{"compound": "As₂GaIn₄Sb₃ (010)", "space_group": "Imm2, orthorhombic", "system": "thickness t = 8.9 Å", "method": "HISS", "ionization energy [eV]": 5.11}
{"compound": "Cd2Zn3S5", "space_group": "Cm", "system": "(010) surface, 3.9 Å film", "method": "WC", "theoretical band gap [eV]": 2.66}
{"compound": "AlNaSe₂", "space_group": "I4/mcm, tetragonal", "method": "DFT (r2SCAN)", "volume [Å³/atom]": 23.1, "observed": "AlNaSe2 (C2/c): volume = 24.88 Å³/atom (diffraction)"}
{"compound": "MgPb₃S₂Se₂", "space_group": "R3m, rhombohedral", "method": "HISS+SOC", "theoretical band gap [eV]": 0.41}
{"compound": "Ag₄Al₅Ni", "space_group": "Pm, monoclinic", "system": "silicon-for-aluminum substitution (Si_Al) (site 1 of 5), 1 out of 20", "method": "DFT (r2SCAN)", "substitution energy [eV]": 1.07}
{"compound": "AgCrP2S6", "space_group": "P2/c", "system": "sheet, 2 layers", "method": "HSE03", "remark": "not the ground state", "electron affinity [eV]": 4.56}
{"compound": "Ti3TaMn2", "system": "(101) film, about 11 Å thick (on the ordered crystal's own axes), with Re for the outermost Mn", "method": "DFT (r2SCAN)", "theoretical band gap [eV]": 0.00}
{"compound": "Au2Cu", "space_group": "I4/mmm", "system": "Hg substituting for Au, 1 in 18", "method": "DFT (r2SCAN)", "remark": "doubtful", "substitution energy [eV]": 0.30}
{"compound": "AlInIr₆", "space_group": "P4/mmm, tetragonal", "system": "cobalt-for-iridium substitution (Co_Ir) (next to 4 In and 8 Ir), 1 out of 24", "method": "DFT-PBEsol", "density of states within about 0.4 eV of the Fermi level [states/eV per atom]": 0.994, "spin polarisation near the Fermi level [%]": -3.93, "net spin moment of the cell [μB]": 1.071, "largest spin moment on one atom [μB]": 0.985}
{"compound": "Al₄AsP₃", "space_group": "Amm2, orthorhombic", "system": "neutral phosphorus vacancy (V_P) (site 3 of 4), periodic cell with 32 atoms", "method": "B3PW91", "remark": "doubtful: a hybrid seldom loses a moment, so this one has probably kept a false state from its start", "theoretical widest gap near the Fermi level [eV]": 1.371, "theoretical gap between filled and empty levels [eV]": 0.000, "net spin moment of the cell [μB]": 0.000, "largest spin moment on one atom [μB]": 0.000}
{"compound": "AgAuTi₄", "space_group": "P4/mmm, tetragonal", "system": "neutral titanium vacancy (V_Ti) (next to 4 Ag and 8 Ti), periodic cell with 24 atoms", "method": "DFT-PBEsol", "density of states within about 0.4 eV of the Fermi level [states/eV per atom]": 0.865}
{"compound": "Cd₃SSe₂", "space_group": "P3m1, trigonal", "system": "neutral sulfur vacancy (V_S) (site 1 of 2), periodic cell with 36 atoms", "method": "DFT-PBEsol", "theoretical widest gap near the Fermi level [eV]": 0.825, "theoretical gap between filled and empty levels [eV]": 0.825}
{"compound": "β-F₆Na₂Th (101̄0)", "system": "thickness t = 5.2 Å", "method": "DFT (r2SCAN)", "ionization energy [eV]": 8.01}
{"compound": "Cd2HgC3N6", "space_group": "C2/m", "method": "hybrid DFT (HSE06)", "volume [Å³/atom]": 13.7}
{"compound": "TaV2Ga", "space_group": "P4/mmm", "system": "Si substituting for Ga, 1 in 8", "method": "DFT (r2SCAN)", "substitution energy [eV]": -0.59}
{"compound": "CeIr₂Sn₂ (100)", "space_group": "P4/nmm, tetragonal", "system": "thickness t = 6.6 Å", "method": "DFT-PBEsol", "remark": "doubtful", "density of states within about 0.2 eV of the Fermi level [states/eV per atom]": 2.134, "spin polarisation near the Fermi level [%]": 70.39}